Computed values

r²SCAN + SOC run on Sr5As4 (Cmce), CB electrons (remark: The undoped crystal's own electrons and holes change the coefficient by 10 μV/K or more up to 10¹⁸ per cm³ at 600 K and up to 10¹⁹ at 900 K, and the second set's often at heavier doping and lower temperature too. Those values hang on the gap, and on giving electrons and holes the same relaxation time. r2SCAN usually makes a gap too narrow. HSE06 gives these bands a gap of 1.03 eV) finished: thermoelectric power at 600 K and a carrier density of 1e+18 cm⁻³ = -544 uV/K, thermoelectric power at 600 K and a carrier density of 1e+19 cm⁻³ = -541 uV/K, thermoelectric power at 600 K and a carrier density of 1e+20 cm⁻³ = -346 uV/K, thermoelectric power at 600 K and a carrier density of 1e+21 cm⁻³ = -151 uV/K
r²SCAN run on MgSnN2 (I-42d), calculated at 600 K finished: upper cut-off frequency enclosing 50% of the integrated spectral thermal conductivity κ(ω) = 73 cm-1, upper cut-off frequency enclosing 90% of the integrated spectral thermal conductivity κ(ω) = 161 cm-1
r²SCAN + SOC run on ScSbSe3 (R3m), CB electrons (remark: The undoped crystal's own electrons and holes change the coefficient by 10 μV/K or more up to 10¹⁸ per cm³ at 900 K, and the second set's often at heavier doping and lower temperature too. Those values hang on the gap, and on giving electrons and holes the same relaxation time. r2SCAN usually makes a gap too narrow. HSE06 gives these bands a gap of 0.98 eV) finished: thermoelectric power at 600 K and a carrier density of 1e+18 cm⁻³ = -558 uV/K, thermoelectric power at 600 K and a carrier density of 1e+19 cm⁻³ = -363 uV/K, thermoelectric power at 600 K and a carrier density of 1e+20 cm⁻³ = -193 uV/K, thermoelectric power at 600 K and a carrier density of 1e+21 cm⁻³ = -107 uV/K
r²SCAN run on Sr2As6O11 (P1) finished: Raman shift of the strongest line = 576 cm-1, area fraction of the most intense Raman line in per cent = 7, absolute Raman scattering efficiency of the strongest line = 87 ×10⁻⁹ per cm per sr, Raman efficiency (total) = 1200 ×10⁻⁹ per cm per sr, average high-frequency dielectric constant ε∞ = 3.67
r²SCAN run on B-Nb2O5 (C2/c) finished: αa (300 K) = 2.9 ×10⁻⁶ K⁻¹, b-axis CTE at room temperature = 2.1 ×10⁻⁶ K⁻¹, αc(300 K) = 3.4 ×10⁻⁶ K⁻¹ [experiment: Nb2O5 (P2/m): linear thermal expansion coefficient = 5.87 10⁻⁶/K (powder, along c, 295 to 1273 K, high-temperature X-ray diffraction); Nb2O5 (phase not stated): linear thermal expansion coefficient = -2 10⁻⁶/K (ceramic, 298 K, sintered)]
HSE06 + SOC run on ordered Mg0.5Zn0.5Te (P3m1), holes in the valence band finished: thermoelectric power at room temperature and a carrier density of 1e+18 cm⁻³ = 428 uV/K, thermoelectric power at room temperature and a carrier density of 1e+19 cm⁻³ = 244 uV/K, thermoelectric power at room temperature and a carrier density of 1e+20 cm⁻³ = 120 uV/K, thermoelectric power at room temperature and a carrier density of 1e+21 cm⁻³ = 32 uV/K
r²SCAN run on YAl7N8 (Cm) finished: rate of change of band-gap energy with temperature at room temperature = -0.76 meV/K, energy gap shift due to zero-point motion = -509 meV, band gap renormalization at room temperature = -632 meV, change in band gap from 0 to 300 K = -123 meV, average high-frequency dielectric constant ε∞ = 4.60
r²SCAN + SOC run on PdSnS (Pca2_1) (remark: The undoped crystal's own electrons and holes change the coefficient by 10 μV/K or more up to 10¹⁹ per cm³ at 300 K, up to 10²⁰ at 600 K and up to 10²⁰ at 900 K, and the second set's often at heavier doping and lower temperature too. Those values, of which some even have their sign reversed, hang on the gap, and on giving electrons and holes the same relaxation time. r2SCAN usually makes a gap too narrow. HSE06 gives these bands a gap of 0.33 eV) finished: Seebeck coefficient S (undoped, DOS scattering, 300 K) = -280 uV/K, Seebeck coefficient S (undoped, DOS scattering, 600 K) = -153 uV/K, Seebeck coefficient S (undoped, DOS scattering, 900 K) = -112 uV/K